First-principles data

According to PET-OMat-S+D3(BJ) (machine-learned potential), NaHgInBr6 (P312) has an arithmetic mean of the Voigt and Reuss shear moduli of 5.82 GPa, an isotropic Young's modulus in the Voigt–Reuss–Hill (VRH) scheme of 15.93 GPa, a second-order elastic constant C11 of 33.94 GPa, a second-order elastic constant C12 of 21.17 GPa, a second-order elastic constant C13 of 12.62 GPa and a second-order elastic constant C33 of 26.29 GPa.
According to rVV10, LiHgBr3 (C2/m) (+1% biaxial strain in the (001) plane) has a cell volume per atom of 29.6 Å³ per atom.
According to SevenNet-l3i5 (machine-learned potential), PbSnSTe (C2/m, monoclinic) has a lowest zone-center optical phonon frequency (negative if imaginary) of -31.89 cm-1.
According to DFT (r2SCAN), Ca4Mg2BiAsSb2 (Pm, monoclinic) has an E_f of -1.04 eV atom⁻¹.
At the DFT (r2SCAN) level, MnCo5 (P-62m, hexagonal) shows a net magnetization of 2.09 μ_B/atom.
At the DFT (PBEsol) level, lead monotelluride (PbTe) (P63/mmc, hexagonal) (uniaxial strain ε = -1.6% along [11-20]) (remark: without LO-TO splitting) shows a highest-frequency Γ mode without LO–TO splitting of 108 cm-1. Measurements on unstrained PbTe (Fm-3m) find a highest zone-centre phonon of 31.69 cm⁻¹ (300 K, zone-centre TO phonon).
At the vdW-DF level, CoIr3Sb4TeSe3 (R3) (remark: doubtful: it includes the strain energy of another functional's geometry) shows an enthalpy of mixing ΔH_mix from the R3 end members Ir4Sb4TeSe3 and Co4Sb4TeSe3 of 8.358 meV/atom.
According to hybrid DFT (HSE06), Ga5PBi3Sb (Imm2, orthorhombic) has a calculated VBM–CBM gap of 0.00 eV.
At the DFT (PBEsol) level, Ta4P4Te3Se (C2, monoclinic) (remark: doubtful: it relaxed to a cell whose proportions differ from the given one's by over 8%) shows a longitudinal wave velocity of the polycrystalline aggregate of 4.779 km s⁻¹, a transverse sound velocity v_t of the polycrystalline aggregate of 2.763 km s⁻¹ and a Debye temperature derived from elastic moduli of 344.6 K.
According to SCAN+rVV10, MgAgZn (I4mm, tetragonal) has an E_f of -0.17 eV atom⁻¹.
At the DFT (PBEsol) level, HfZrZnIn (I4/mmm, tetragonal) shows a density of states N(E) averaged over approximately E_F ± 0.4 eV of 0.779 states/eV per atom, an arithmetic mean of the Voigt and Reuss shear moduli of 51.88 GPa, an isotropic Young's modulus in the Voigt–Reuss–Hill (VRH) scheme of 134.5 GPa, a maximum zone-centre vibrational frequency of the computational cell of 205.2 cm-1, an enthalpy of mixing ΔH_mix from the P4/mmm end members Zr2ZnIn and Hf2ZnIn of -2.364 meV/atom and a polycrystalline Poisson's ratio ν (Hill average) of 0.296.
At the MACE-MPA-0 (machine-learned potential) level, Pt8Cu2ZnHg (I4/mmm, tetragonal) shows a cell volume per atom of 15.2 Å³ per atom.
According to DFT (r2SCAN), RbKSeS (P3m1) (remark: without LO-TO splitting) has a highest-frequency Γ mode without LO–TO splitting of 358 cm-1.
At the WC level, LiTiRhPb (F-43m) (+0.5% uniaxial strain along [001]) shows a calculated smallest direct gap of 1.351 eV.
According to PBEsol+DMFT, MAX-phase niobium gallium carbide has a highest long-lived on-site d-electron moment in the paramagnetic (PM) phase of 0.070 μ_B, a max. instantaneous d moment of 1.694 μ_B and a m*/m_band of 1.080.
According to PET-OMat-S (machine-learned potential), VPd2Au (Fmmm, orthorhombic) has a B_0 of 158 GPa.